First-principles data

hexagonal BaTe3Ti (space group P63/mmc) by r²SCAN+rVV10 => density of electronic states at ε_F 0.40 per eV per atom
ZnCr2Se4 (space group Fd-3m) by r2SCAN => compression modulus 78 GPa [lab value: bulk modulus 74.2 GPa (powder, 300 K, synchrotron XRD in diamond anvil cell)]
RaAg2O4 (space group I41/a) by r2SCAN => mean Bader effective charge Q_B of Ag 1.15 e, mean Bader effective charge Q_B of Ra 1.67 e, mean Bader effective charge Q_B of O -0.99 e
orthorhombic CuNi2Zr (space group Pmmn) by r2SCAN => V/N 13.3 A^3/atom
ZrTiAg4 (space group P4/mmm) by r2SCAN => Drude plasma energy ħΩ_p 2.86 eV, root-mean-square Fermi velocity 4.15 ×10⁵ m/s, figure of merit ρ_0λ 25.6 ×10⁻¹⁶ Ω m², lowest plasma frequency ω_p 2.20 eV, Drude plasma energy (maximum over directions) 3.14 eV, ρ × λ (best axis) 20.9 ×10⁻¹⁶ Ω m²
hexagonal Br3Eu2I (space group P63mc) by r²SCAN+rVV10 => convex hull distance ΔE_hull 66 meV atom⁻¹, atomization energy per atom 3.94 eV/atom, crystal density 5.00 g cm⁻³, DFT+SOC formation energy -2.148 eV/atom
La2NiSiN (space group P21/m) by r2SCAN => volume-specific absorption cross-section σ_abs/V of a small sphere in H₂O (400–700 nm) 17 μm²/μm³, volume-specific absorption cross-section σ_abs/V of a small sphere in H₂O (700–1350 nm) 8.5 μm²/μm³
tetragonal FIrLaP (space group P4/nmm) by r2SCAN => La 5d projected DOS at the Fermi level (states/eV per La atom) 0.13, La 4f projected DOS at the Fermi level (states/eV per La atom) 0.027, Ir 5d projected DOS at the Fermi level (states/eV per Ir atom) 0.088, P 3p projected DOS at the Fermi level (states/eV per P atom) 0.066, F 2p projected DOS at the Fermi level (states/eV per F atom) 0.005
Ca4CuAg (space group C2/c) by r2SCAN => CIELAB lightness L* 89, CIELAB a* (+ red, − green) -3, CIELAB b* 9, chroma (C*_ab) 9
Rb2Ni2USe4 (space group P-1) by r²SCAN+rVV10 => nickel site moment 0.95 μ_B, uranium site moment -2.07 μ_B
tetragonal CoNi12V3 (space group P4/mmm) by r2SCAN => V 3d projected DOS at the Fermi level (states/eV per V atom) 1.46, Co 3d projected DOS at the Fermi level (states/eV per Co atom) 0.84, Ni 3d projected DOS at the Fermi level (states/eV per Ni atom) 0.40
monoclinic AsLa4SSb2 (space group P2/m) by r²SCAN+rVV10 => nearest-neighbour bond length d(La–As) 3.07 Å, nearest-neighbour bond length d(La–S) 3.07 Å, nearest-neighbour bond length d(La–Sb) 3.21 Å